Simulation summary

Crystal, Space group, System, observed, Theory, Remark, Average volume per atom [Å3/atom]
simple cubic Sb, -, -, volume = 31.55 Å³/atom (diffraction), r2SCAN+D3(BJ), -, 29
K2NiAs2, Cmcm, -, volume = 26.32 Å³/atom (diffraction), DFT (LDA), -, 24
Mg2ZnO3, P-3m1, +1.5% biaxial strain in the (0001) plane, -, PET-OMat-S (machine-learned potential), -, 10
MoVS2Se2, P3m1, -2.4% biaxial strain in the (0001) plane, -, PBE+D3(BJ), -, 17
Hf2TaSe6, P-3m1, -, -, vdW-DF, -, 27
Ca2Cu, Pnma, +2.4% uniaxial strain along [100], -, PET-OMat-S (machine-learned potential), -, 30
ScInN2, P4/mmm, at 6 GPa, -, DFT-PBEsol, -, 12
Sn2PtS4Se2, P3m1, at 3 GPa, -, PET-OMAD-S+D3(BJ) (machine-learned potential), -, 19
NiSi2, Fm-3m, -4.5% uniaxial strain along [001], unstrained NiSi2 (Fm-3m): volume = 13.17 Å³/atom (diffraction), PET-OMAD-S (machine-learned potential), -, 13
Zr4CoSb, P4/mcc, -, -, DFT-PBE, -, 21
WGeSi, I4mm, -, -, CHGNet 0.3.0 (machine-learned potential), -, 15
PbZnTe2, I4/mcm, -, -, DFT-PBE, -, 29
Al4PAs3, P3m1, -, -, GFN1-xTB (tight binding), -, 22
HfSnS4, C2/m, -3.6% uniaxial strain along [001], -, PBE+D3(BJ), -, 22
Ru2CoAl3, P-3m1, -, -, SevenNet-l3i5 (machine-learned potential), -, 13
In2Ga2SbBi3, Pm, -, -, DFT-PBEsol, -, 27
FeB-type TiSi, Pnma, +1% uniaxial strain along [010], -, PET-OMat-S (machine-learned potential), -, 15
ZnPbS2, P4/nmm, at 2 GPa, -, rVV10, -, 24
CdZn3S4, Pm, -2.4% biaxial strain in the (100) plane, -, PET-OMat-S (machine-learned potential), -, 21
MoSSe, P-3m1, -, -, optB88-vdW, -, 20
wurtzite MgO, P63mc, -3% biaxial strain in the (11-20) plane, "unstrained MgO (Fm-3m): volume = 9.35 Å³/atom (300 K, diffraction)", SCAN, -, 11
InGa2Al3As6, P31m, -, -, PET-MAD-S 1.6 (machine-learned potential), -, 24
NbWMo2Se8, Pmm2, +1.5% biaxial strain in the (010) plane, -, PBE+D3(BJ), -, 20
Mn2SiTeO7, Cm, -, -, DFT-PBEsol, -, 12
YInN2, R-3m, at 4.5 GPa, -, DFT-PBEsol, -, 13
Al5As4Sb, I-4m2, -, -, PBE+D3(BJ), -, 24
Na2SrV4O12, P4/nbm, -1.5% uniaxial strain along [110], unstrained Na2SrV4O12 (P4/nbm): volume = 14.77 Å³/atom (diffraction), MACE-MPA-0 (machine-learned potential), -, 16
Ge4SSe3, Pm, -, -, rev-vdW-DF2, -, 23
Pb6SeTe5, P-3m1, -, -, DFT-PBEsol, -, 33
ZrSn2S5Se, P3m1, -, -, PBE+D3(BJ), -, 23
In4GaAlSb6, Pm, -, -, DFT-PBE, -, 34
LuAuH2F2, R3m, -, -, SevenNet-0+D3(BJ) (machine-learned potential), doubtful: it relaxed to a cell whose proportions differ from the given one's by over 8%, 16